First-principles data

We ran LDA on MgZnSn (F-43m) and found that its volume per atom is 20.5 Å^3/atom. When rutile SnO2 (P42/mnm) (started as rutile) is calculated with BLYP, the volume per atom is 13.0 Å^3/atom. Measurements on SnO2 (P42/mnm) find a volume of 11.97 Å³/atom (diffraction). When Al2 Au1 Cu1 (P2/m) is calculated with PBEsol, the volume per atom is 14.9 Å^3/atom. We ran r²SCAN on WC-type NbN (+2% biaxial strain in the (11-20) plane) and found that its volume per atom is 11.2 Å^3/atom. In experiments on unstrained NbN (P-6m2), the volume is 10.44 Å³/atom (diffraction). When CuAl3 (I4/mmm) is calculated with MACE-MPA-0 (machine-learned potential), the volume per atom is 15.1 Å^3/atom. We ran MACE-MPA-0+D3(BJ) (machine-learned potential) on B2 P1 Sb1 (R3m) (+3% biaxial strain in the (0001) plane) and found that its volume per atom is 15.3 Å^3/atom. When Ni1 Ru1 Ti1 W1 (F$\bar{4}$3m) is calculated with PET-OMat-S (machine-learned potential), the volume per atom is 14.3 Å^3/atom. When merenskyite (PdTe$_2$) (at 3 GPa) is calculated with r²SCAN, the volume per atom is 23.9 Å^3/atom. When PdTe2 (P-3m1) at ambient pressure is measured, the volume is 23.90 Å³/atom (113 K, diffraction).